Simulation summary

When B2 RbCl is calculated with PBE, the mean electronic relative permittivity is 2.586, the long-wavelength refractive index (mean over directions) is 1.608 and the birefringence (extraordinary less ordinary index) is 0.000. When RbCl (phase not stated) is measured, the electronic permittivity is 2.2 (at 5 K or lower). When RbCl (rocksalt, Fm-3m) is measured, the refractive index is 1.49 (single crystal).
We ran r2SCAN on AlSb [F-43m] (+3% uniaxial strain along [001], other dimensions held) and found that its mean electronic relative permittivity is 10.36. Experiment gives unstrained AlSb (cubic, F-43m) an electronic permittivity of 10.
We ran PBEsol on zincblende Si0.5Ge0.5 [F-43m, No. 216] (+1.6% equibiaxial strain in (001), other strain components zero) (remark: doubtful) and found that its mean electronic relative permittivity is 15.72.
We ran PBE+D4 on wurtzite AlP [P63mc, No. 186] (uniaxial strain ∥ [1-100]: +3%, transverse dimensions constant) and found that its mean electronic relative permittivity is 8.262. As measured, unstrained AlP (F-43m) has an electronic permittivity of 7.54.
When CaF2 [Fm-3m, No. 225] ([001] axis strained uniaxially by +3%) is calculated with PBE+D2, the mean electronic relative permittivity is 2.275. Measurements on unstrained CaF2 (Fm-3m) find an electronic permittivity of 2.02 (295 K, infrared reflectivity).
When Ca2ZnN2 [I4/mmm] (+2.4% uniaxial strain along [110], other dimensions held) is calculated with PBE (remark: doubtful), the mean electronic relative permittivity is 6.276 and the long-wavelength refractive index (mean over directions) is 2.505.
We ran PBE+D3(BJ) on ordered Zr0.5Ti0.5NCl [Pmm2, No. 25] (remark: doubtful) and found that its mean electronic relative permittivity is 6.977.
We ran PBE on YAlO3 [R-3c] and found that its mean electronic relative permittivity is 4.232. Experiment gives YAlO3 (orthorhombic distorted perovskite (Pbnm), Pnma) an electronic permittivity of 3.625 (single crystal, along b, 300 K, spectroscopic ellipsometry).
When ordered In0.25Ga0.75Se0.25S0.75 [P3m1, No. 156] is calculated with PBE+D3(BJ) (remark: doubtful), the mean electronic relative permittivity is 6.995.
We ran PBEsol on B4P2AsSb [Cm, No. 8] (remark: doubtful) and found that its mean electronic relative permittivity is 10.19 and its long-wavelength refractive index (mean over directions) is 3.192.
We ran PBE on LiCuS [P63/mmc, No. 194] (remark: doubtful) and found that its mean electronic relative permittivity is 8.459 and its long-wavelength refractive index (mean over directions) is 2.908.
We ran r2SCAN on TiO2-II [Pbcn, No. 60] and found that its mean electronic relative permittivity is 6.690 and its long-wavelength refractive index (mean over directions) is 2.587. Experiment gives TiO2 (phase not stated) a refractive index of 2.71. Experiment gives TiO2 (rutile, P42/mnm) an electronic permittivity of 7.37 (weighted mean over directions).
We ran PBEsol on SrCdAsBr [Pmm2, No. 25] (using the SrCdAsI cell parameters) and found that its mean electronic relative permittivity is 5.615 and its long-wavelength refractive index (mean over directions) is 2.370.
When Sc2GaN3 [P-3m1, No. 164] (using the Sc2InN3 cell parameters) is calculated with PBE, the mean electronic relative permittivity is 9.959.
When zincblende BeSe [F-43m, No. 216] is calculated with LDA, the mean electronic relative permittivity is 6.132, the long-wavelength refractive index (mean over directions) is 2.476 and the birefringence (extraordinary less ordinary index) is 0.000. In the lab, BeSe (F-43m) shows an electronic permittivity of 6.1.
When ordered Mg0.5Cd0.5Te [R3m, No. 160] (biaxially strained by +0.75% in the (0001) plane) is calculated with PBEsol (remark: doubtful), the mean electronic relative permittivity is 7.059 and the long-wavelength refractive index (mean over directions) is 2.657.